When VAs2 in C2/m, #12 is calculated with PET-OMAD-S (machine-learned potential), the isotropic shear modulus μ (Hill approximation) is 91.19 GPa, the VRH Young's modulus is 220.0 GPa, the polycrystalline Poisson's ratio ν (Hill average) is 0.206, the longitudinal sound speed in the polycrystalline material is 5.889 km s⁻¹, the transverse wave speed c_T in a polycrystalline solid is 3.582 km s⁻¹ and the θ_D from the mean sound velocity is 471.1 K.
When rhombohedral AlLaO3 is calculated with MS1, the average volume per atom is 11.0 Å³ per atom. Measurements on AlLaO3 (R-3c) find a volume of 11.05 Å³/atom (diffraction).
We ran Hartree-Fock on NbAlPb2O6 in I4/m, #87 (remark: without LO-TO splitting) and found that its ω_max(Γ) is 878 cm^-1.
When Ti3GeO8 in P-4m2 is calculated with DFT-PBEsol, the average volume per atom is 11.2 Å³ per atom.